First-principles data

## CsCl-type TlBr [Pm-3m]
vdW-DF3-opt2 results
mean atomic volume: 31 Å³ per atom
experiment: volume = 31.52 Å³/atom (diffraction)